SCAN predicts that BaAl<sub>4</sub>Se<sub>7</sub> (Pc) has a cell volume per atom of 26.6 A^3/atom. Experimentally, it has a volume of 25.32 Å³/atom (93 K, diffraction).
LDA gives corundum-type divanadium trioxide (R-3c) a longitudinal wave velocity v<sub>l</sub> of 8.61 km/s, a transverse acoustic velocity of 4.51 km/s and a θ<sub>D</sub> of 711 K. Measurements on it find a longitudinal speed of sound of 7.517 km/s (α-Al2O3 type (trigonal), single crystal, 273 K, Hill average, ultrasonic pulse), a transverse speed of sound of 4.058 km/s (α-Al2O3 type (trigonal), single crystal, 273 K, Hill average, ultrasonic pulse) and a Debye temperature of 580 K.
AM05 predicts that B1 potassium iodide has a C33 of 22.6 GPa, a C44 of 3.8 GPa and a C66 of 3.8 GPa. In the lab, KI (Fm-3m) shows a C44 of 3.64 GPa (cubic, single crystal, 300 K).
B3LYP predicts that α-iron tetraphosphide (P2<sub>1</sub>/c) has a formation energy of -0.22 eV per atom.
vdW-DF2 gives Tl<sub>2</sub>CeP<sub>2</sub>S<sub>7</sub> (P2<sub>1</sub>/c) a formation energy of -0.85 eV per atom.
GGA-PBEsol gives alpha-elemental iron a longitudinal wave velocity v<sub>l</sub> of 6.57 km/s, a transverse acoustic velocity of 3.53 km/s and a θ<sub>D</sub> of 527 K. Experiment gives Fe (Im-3m) a longitudinal speed of sound of 5950 m/s (298 K, electrolytic iron), a transverse speed of sound of 3.23 km/s (polycrystal, 293 K) and a Debye temperature of 453 K (calorimetric, heat capacity Debye fit).
MS2 gives CaZn<sub>2</sub> (Imma) a formation energy of -0.25 eV per atom. In experiments on CaZn2 (Imma), the formation enthalpy is -22.5 kcal/mol (298 K).
revPBE predicts that L12 FeNi<sub>3</sub> (Pm-3m) has an incompressibility of 182 GPa.
optB86b-vdW predicts that RbBi<sub>2</sub> (Fd-3m) has a longitudinal wave velocity v<sub>l</sub> of 2.48 km/s, a transverse acoustic velocity of 1.19 km/s and a θ<sub>D</sub> of 120 K. As measured, it has a Debye temperature of 127 K (single crystal, calorimetric, low-temperature specific heat).
GGA-PBEsol gives Ni<sub>2</sub>TaAl (Fm-3m) a cell volume per atom of 13.0 A^3/atom.
rVV10 predicts that alpha-manganese monoarsenide has a length of lattice vector a of 3.701 angstrom and a unit-cell edge length c of 5.523 angstrom. Experimentally, MnAs (P63/mmc) has a = 3.71, c = 5.691 Å (NiAs type, 293 K).
PBE+U gives inverse spinel cupric ferrite (Imma) a magnetic moment per atom of 0.14 μ_B/atom. In experiments on CuFe2O4 (spinel), the saturation moment per atom is 0.186 μB.
optB88-vdW predicts that sodium indate (NaInO<sub>2</sub>) (R-3m) has a formation energy of -1.85 eV per atom.
SCAN gives bismuth tellurium chloride (BiTeCl) (P6<sub>3</sub>mc) a cell volume per atom of 33.8 A^3/atom.
r2SCAN+D3 predicts that cubic boron monoarsenide (F-43m) has an incompressibility of 144 GPa. Experimentally, BAs (F-43m) has a bulk modulus of 148 GPa (zinc blende).
rev-vdW-DF2 predicts that clinopyroxene LiCrGe<sub>2</sub>O<sub>6</sub> (P2<sub>1</sub>/c) has an incompressibility of 106 GPa.
vdW-DF-cx predicts that Cs<sub>2</sub>Sb (Pnma) has a computed direct band gap of 0.53 eV.
r2SCAN+D3 predicts that ThCr2Si2-type BaPd<sub>2</sub>As<sub>2</sub> (I4/mmm) has a length of lattice vector a of 4.481 angstrom and a unit-cell edge length c of 10.362 angstrom. In experiments on it, a = 4.486, c = 10.315 Å (high-temperature form, ThCr2Si2 type).
HSEsol predicts that face-centered cubic elemental lead has a C33 of 60.9 GPa, a C44 of 22.0 GPa and a C66 of 22.0 GPa. Experimentally, it has a C44 of 14.4 GPa (fcc, single crystal, 298 K).
r2SCAN0 gives LuPd3 (Pm-3m) a formation energy of -1.08 eV per atom.
HSE gives cotunnite-type SrH2 (Pnma) a computed direct band gap of 4.91 eV.
B3LYP predicts that Ba<sub>2</sub>B<sub>6</sub>O<sub>9</sub>(OH)<sub>4</sub> (P2<sub>1</sub>) has a cell volume per atom of 10.3 A^3/atom. Experimentally, it has a volume of 9.86 Å³/atom (296 K, diffraction).
optB88-vdW gives C14 TiCr<sub>2</sub> (P6<sub>3</sub>/mmc) an incompressibility of 202 GPa. In experiments on TiCr2 (P63/mmc), the bulk modulus is 159 GPa (C14).
QSGW gives scheelite-type calcium wolframate (on the r2SCAN structure) a computed electronic band gap of 7.73 eV.